{"compound": "Cu9Ge", "space_group": "P21/m, #11", "method": "r2SCAN", "volume [Å³ per atom]": 12}
{"compound": "GeNbSb2O5", "space_group": "P21, #4", "system": "NSP calculation", "method": "r²SCAN+rVV10", "volume [Å³ per atom]": 16}
{"compound": "MnTiN", "space_group": "P4/mmm", "system": "double counting: fixed, bands: r2scan, kelvin: 600", "method": "r²SCAN+DMFT at 600 K with a fixed double counting, paramagnetic", "paramagnet's gap by DMFT [eV]": 0.0, "paramagnet's largest lasting local moment along one axis by DMFT [μB]": 1.47, "largest instantaneous local moment along one axis by DMFT [μB]": 2.45}
{"compound": "In2IrO5", "space_group": "C2/c", "method": "r2SCAN", "density [g/cm³]": 8.41, "energy above competing phases [meV/atom]": 118, "cohesive energy [eV/atom]": 4.66}
{"compound": "GaSn2Sb", "space_group": "R-3m, #166", "method": "r²SCAN+rVV10", "formation energy [eV per atom]": 0.2}
{"compound": "InMoN2", "space_group": "C2/m, #12", "method": "r²SCAN+rVV10", "density [g/cm³]": 7.96, "energy above competing phases [meV/atom]": 49, "cohesive energy [eV/atom]": 4.94, "states at Fermi level [per eV per atom]": 0.09}
{"compound": "Mn2NiCuSb2", "space_group": "F-43m, #216", "method": "r2SCAN", "bulk modulus [GPa]": 101}
{"compound": "BiSi2Se6", "space_group": "P-1", "method": "r²SCAN+rVV10", "density [g/cm³]": 4.82, "energy above competing phases [meV/atom]": 50, "cohesive energy [eV/atom]": 3.56}
{"compound": "Cu2O3", "space_group": "R-3c, #167", "method": "r²SCAN+rVV10", "density [g/cm³]": 6.26, "cohesive energy [eV/atom]": 3.98}
{"compound": "Ti17CrO3", "space_group": "R3m", "method": "PBEsol", "shear modulus [GPa]": 49, "Young's modulus [GPa]": 131}
{"compound": "MgSc2ZrSe6", "space_group": "C2", "system": "no spin", "method": "r²SCAN+rVV10", "calculated least direct gap [eV]": 1.09}
{"compound": "La2ZrO5", "space_group": "R-3m, #166", "method": "r2SCAN", "volume [Å³ per atom]": 14}
{"compound": "MnFe4C3", "space_group": "Cmcm", "method": "r2SCAN", "formation energy [eV per atom]": 0.3}
{"compound": "L10 CrPt", "system": "(201) face", "method": "r2SCAN", "surface energy [J/m²]": 2.3}
{"compound": "Pt2WO5", "space_group": "Pm, #6", "method": "r2SCAN", "remark": "the magnetic order is undecided", "largest atomic moment [μB]": 0.24, "magnetisation [T]": 0.01, "size of the spin polarisation at Fermi level [%]": 5, "lead of parallel spins over the best other order [meV per magnetic atom]": -3}
{"compound": "Ti2MoC3", "space_group": "Pnma, #62", "method": "PBEsol+DMFT at 600 K with a fixed double counting", "magnetic ions' share of the states at the poorer edge of the gap by DMFT, taken as 0 if there is no gap or a wide band sets it [%]": 0.00}
{"compound": "Cu5RuO4", "space_group": "P21/m", "method": "r2SCAN", "density [g/cm³]": 6.77, "energy above competing phases [meV/atom]": 50, "cohesive energy [eV/atom]": 4.33, "states at Fermi level [per eV per atom]": 0.19}
{"compound": "ZnCN2", "space_group": "R-3m, #166", "method": "the learned potential PET-MAD, at its own relaxed structure and not DFT's", "volume in a learned potential, at its own relaxed structure [Å³ per atom]": 10.55, "formation energy in a learned potential, at its own relaxed structures [eV per atom]": -0.113, "energy above rivals in a learned potential, at its own relaxed structures [meV per atom]": 49, "experiment": "ZnCN2 (I-42d): volume = 13.16 Å³/atom (293 K, diffraction)"}
{"compound": "SrSnO2", "space_group": "Pbca, #61", "method": "r2SCAN", "formation energy [eV per atom]": -2.3}
{"compound": "Ti4CO2", "space_group": "P-3m1, #164", "method": "r²SCAN+rVV10", "volume [Å³ per atom]": 11}
{"compound": "ZrNbMn4", "space_group": "R3m, #160", "method": "r2SCAN", "largest atomic moment [μB]": 3.16, "magnetisation [T]": 0.57, "size of the spin polarisation at Fermi level [%]": 26}
{"compound": "MnOs2O6", "space_group": "Pbcn, #60", "method": "r²SCAN+U", "gain of the lowest order found, collinear or not, over the try's own [meV per magnetic atom]": 0.0, "gain of a non-collinear order with the crystal held [meV per magnetic atom]": 0.0, "gain of a non-collinear order over the lowest collinear one [meV per magnetic atom]": 0.0, "gain of a non-coplanar order over the lowest flat or collinear one [meV per magnetic atom]": 0.0, "lead of the lowest order, collinear or not, over parallel spins [meV per magnetic atom]": 104, "magnetisation with spins free to turn [T]": 0.00}
{"compound": "Li3PO4", "space_group": "P-43n", "method": "r2SCAN", "bulk modulus [GPa]": 76}
{"compound": "Al2SiO5", "space_group": "C2/c, #15", "method": "r2SCAN", "volume [Å³ per atom]": 9, "experiment": "Al2SiO5 (P-1): volume = 9.17 Å³/atom (diffraction)"}